First-principles data

compound; space group; case; functional; remark; result; experiment
AlCaCu; -; (100) film, about 14 Å thick (on the ordered crystal's own axes), with Ag for the outermost Cu; HSE06 hybrid DFT; -; DOS within ~0.2 eV of EF 0.357 states/eV per atom; -
tetragonal BIn2P3; #119; Fe replacing In, 1 in 10; r2SCAN meta-GGA; -; maximum spin magnetic moment on a single atom 1.380 Bohr magnetons; -
rhombohedral CuMnZn3Zr; #160; -; PET-OMat-S (machine-learned potential); -; "transverse elastic wave velocity in the polycrystal 2.633 km/s; elastic Debye temperature θD 354.8 K"; -
orthorhombic magnesium orthovanadate; #64; Ge replacing vanadium, 1 in 4; HSE06 hybrid DFT; doubtful: it includes the strain energy of another functional's geometry; substitutional energy 5.4 eV; -
cubic Ba2O6ScZr; #225; Hf replacing Zr, 1 in 4; MS0; -; DOS within ~0.4 eV of EF 0.683 states/eV per atom; -
tetragonal Cl2F2Fr2Hg; #139; -; PET-MAD-S 1.6 (machine-learned potential); -; lowest ω_opt(Γ) (< 0 if imaginary) 54.36 cm-1; -
cubic GeHf; #225; (001) surface, 21.5 Å film; WC; doubtful: it includes the strain energy of another functional's geometry; γ_surf 1.1 J m⁻²; -
AlSe; P63mc; sheet, 4 layers; r2SCAN meta-GGA; -; electron affinity (EA) 3.9 eV; -
elpasolite F6NaNiRb2; -; -; r²SCAN+rVV10; doubtful: the run may have ended in a false, metastable or unconverged electronic or spin state; "DOS within ~0.2 eV of EF 0.896 states/eV per atom; spin polarisation of the electronic states near the Fermi level -76.70 %; maximum spin magnetic moment on a single atom 2.183 Bohr magnetons"; -
CaInGe; P63/mmc; neutral In vacancy, 36-atom cell, from the pure elements; PET-OMat-S (machine-learned potential); -; energy of formation 0.6 eV; -
Bi2O2Se; I4/mmm; -; r²SCAN+rVV10; -; atomic volume 18 A^3/atom; volume 18.49 Å³/atom (diffraction)
monoclinic Cs2F4O2W; #12; (010) surface, 12.3 Å film; HSE06 hybrid DFT; -; ionisation energy 6.8 eV; -
SrAl2H2; -; (11-20) film, about 14 Å thick, with Cl for the outermost H; DFT (PBEsol); -; DOS within ~0.2 eV of EF 0.196 states/eV per atom; -
tetragonal Au3Ga5La2; #115; neutral La-on-Ga antisite (site 1 of 4), 30-atom cell, from the pure elements; DFT (PBEsol); -; energy of formation -0.1 eV; -
Sr2TeSeV4O16; C2/m; -; DFT (PBEsol); -; atomic volume 15 A^3/atom; -
CaZnIn5; P4/mmm; Sn substituting for Zn, 1 in 4; r²SCAN+D3(BJ); -; DOS within ~0.4 eV of EF 0.339 states/eV per atom; -
tetragonal SiTiZr; #129; -; r²SCAN+rVV10; -; computed VBM–CBM gap 0.0 eV; -
cubic niobium(II) oxide; #221; Li replacing Nb, 16.7% Li; LDA (VWN); -; DOS within ~0.4 eV of EF 0.408 states/eV per atom; -
Ta5Pd; P4/mmm; (110) surface, 7.0 Å film; HISS; -; DOS within ~0.2 eV of EF 0.849 states/eV per atom; -
tetragonal Al4Pt2RhRu; #99; (110) surface, 8.7 Å film; r²SCAN+SOC; -; workfunction 4.8 eV; -
Ge3Si6C; Imm2; neutral Si-on-Ge antisite (site 1 of 3), 50-atom cell, from the pure elements; HSE06 hybrid DFT; doubtful: it includes the strain energy of another functional's geometry; energy of formation -0.1 eV; -
HoSI; Pmmn; sheet, 1 layer; rVV10; -; electron affinity (EA) 6.1 eV; -
monoclinic GaLaSe2; #5; neutral missing Ga atom, 32-atom cell, from the pure elements; DFT-LDA; doubtful: it includes the strain energy of another functional's geometry; energy of formation 0.9 eV; -
trigonal AlLaO6W; #149; (11-20) surface, 10.1 Å film; HSE06 hybrid DFT; -; computed direct band gap 4.376 eV; -
RuCoGa2; Fm-3m; (110) surface, 10.3 Å film; DFT (PBEsol); -; workfunction 4.9 eV; -
monoclinic zirconium triselenide; #11; Sn replacing Se (site 2 of 3), 1 in 24; r²SCAN+D3(BJ)-ATM; doubtful: it includes the strain energy of another functional's geometry; substitutional energy 0.9 eV; -
monoclinic CaO6Sr2W; -; S replacing O (site 1 of 3), 1 in 24; HSE06 hybrid DFT; -; "computed widest DOS gap near the Fermi level EF 3.814 eV; computed highest occupied to lowest unoccupied eigenvalue gap 3.814 eV"; undoped CaO6Sr2W (P21/c): band gap 3.6 eV (powder, diffuse reflectance)
rhombohedral KScSe2; #166; -; DFT (PBEsol); -; atomic volume 25 A^3/atom; -
orthorhombic BiHf4Ni4Sb3; #42; -; PET-OMat-S (machine-learned potential); doubtful: it includes the strain energy of another functional's geometry; enthalpy of formation -0.4 eV atom⁻¹; -
LaTi2Rh2; I4/mmm; (100) surface, 8.5 Å film; r²SCAN+D3(BJ)-ATM+SOC; -; γ_surf 1.9 J m⁻²; -
trigonal C4MoTa2W; #156; -; r²SCAN+D3(BJ)-ATM+SOC; -; DOS within ~0.4 eV of EF 0.468 states/eV per atom; -
monoclinic Al5InSb6; #6; neutral missing In atom, 48-atom cell, from the pure elements; r2SCAN meta-GGA; doubtful; energy of formation 2.8 eV; -